First-principles data

With PBEsol+D3, we obtain for Li2ZnGeS4 [Ama2, #40] (remark: doubtful: it includes the strain energy of another functional's geometry) an energy relative to the I-4 ordering of 17.51 meV atom⁻¹.
With MACE-MPA-0 (machine-learned potential), we obtain for the V-Mn-Ni compound VMnNi2 [I4/mmm, #139] an atomic volume of 11.4 Å³ per atom.
With BLYP, we obtain for Ca3PBrCl2 [P4/mmm, #123] a formation enthalpy of -2.17 eV/atom.
Calculations on the niobium indium oxide Nb2InO6 [C2/m, #12] with r²SCAN yield an a of 10.03 Å, a lattice parameter b of 3.809 Å, a unit cell dimension c of 7.116 Å, a density of 5.411 g/cm^3, a ⟨dNN⟩ of 1.931 Å and an angle between the a and c axes of the conventional cell of 116.4 deg.
With r²SCAN, we obtain for the platinum lead hydride PtPbH6 [R-3m, #166] an atomic volume of 10.2 Å³ per atom.
With PET-MAD-S 1.6 (machine-learned potential), we obtain for the Hf-Ga compound Hf5Ga6 [Cmmm, #65] an isotropic shear modulus μ (Hill approximation) of 72.51 GPa, a Hill-averaged Young's modulus of 181.6 GPa, a Voigt-Reuss-Hill Poisson ratio ν_VRH of 0.252, a polycrystalline P-wave velocity of 4.468 km s⁻¹, a S-wave velocity of the polycrystalline material of 2.573 km s⁻¹ and a Debye temperature ΘD from the average sound velocity of 324.2 K.
With GGA-PBEsol, we obtain for the silver bismuth fluoride AgBi2F8 [C2/m, #12] a formation enthalpy of -2.07 eV/atom.
With SG4, we obtain for C16H4Cl4N4 [P-1, #2] (remark: doubtful) a mh* (harmonic average over directions) of 1.435 m_e.
Calculations on Fe [R-3m, #166] with AM05 yield a density of states within about 0.2 eV of the Fermi energy of 1.266 states/eV per atom and a mean carrier speed at the Fermi energy of 3.120 10⁵ m/s.
With r2SCAN-L, we obtain for the Mg-Ta-Rh compound MgTaRh2 [Fm-3m, #225] an atomic volume of 15.4 Å³ per atom.
With r²SCAN, we obtain for the strontium yttrium oxide Sr3Y4O9 [R3, #146] a formation enthalpy of -3.54 eV/atom.
With OFR2, we obtain for the Cr-Al compound Cr2Al [P-3m1, #164] (up-up-down spin configuration) a magnetic moment per atom of 0.00 Bohr magnetons per atom.
Calculations on Cu2ZnSiS4 [Pmn21, #31] ([001] axis strained uniaxially by -0.75%) with DD-r2SCANH yield a calculated energy band gap of 2.81 eV. In the lab, unstrained Cu2ZnSiS4 (orthorhombic, wurtzite-derived, Pmn21) shows a band gap of 2.94 eV.
Calculations on the Fe-Ru-Zn compound Fe2Ru9Zn [P4/mmm, #123] with PET-OMat-S (machine-learned potential) yield a formation enthalpy of 0.18 eV/atom.
With GW (G0W0@PBE), we obtain for the zirconium platinum sulfide ZrPtS4 [P2/m, #10] a calculated energy band gap of 1.43 eV.
Calculations on Mg2Y3 [P4/mmm] (at 1.5 GPa) with optPBE-vdW yield an atomic volume of 27.5 Å³ per atom.
With r²SCAN, we obtain for Pb4SSe2Te [F222, #22] (-1.5% (110) biaxial strain) a calculated energy band gap of 0.25 eV.
With sX-LDA, we obtain for CsRbTeSe [P3m1] an atomic volume of 42.0 Å³ per atom.
Calculations on CaMg2AgSi [I4mm] (on the lattice of BaMg2AgSi) with GGA-PBEsol yield a density of states within about 0.2 eV of the Fermi energy of 0.428 states/eV per atom.
Calculations on Ga2Al4P5As [Cm, #8] (+3% (001) biaxial strain) with r²SCAN yield a longest Ga bond length in the first coordination shell of 2.458 Å and an out-of-plane strain normal to (001) of -2.214 %.
Calculations on the niobium molybdenum silicide Nb2MoSi2 [P4/mbm, #127] with HSE06 yield a calculated energy band gap of 0.00 eV.
With r²SCAN, we obtain for C14 Laves phase TaCo2 (+3.6% (10-10) biaxial strain) an atomic volume of 12.9 Å³ per atom. Experiment gives unstrained TaCo2 (Fd-3m) a volume of 12.59 Å³/atom (diffraction).
With GGA-PBEsol, we obtain for BaAg2SiO3Se [Cmm2] (remark: doubtful: the gap is so narrow that the bands may be inverted) a mh* (harmonic average over directions) of 1.243 m_e.
Calculations on the francium sodium lithium sulfide Fr2NaLiS2 [P-4m2, #115] with PET-MAD-S 1.6 (machine-learned potential) yield an isotropic shear modulus μ (Hill approximation) of 6.55 GPa, a Hill-averaged Young's modulus of 16.39 GPa, an elastic constant C11 of 35.55 GPa, an elastic constant C12 of 9.48 GPa, an elastic constant C13 of 12.10 GPa and an elastic constant C33 of 8.12 GPa.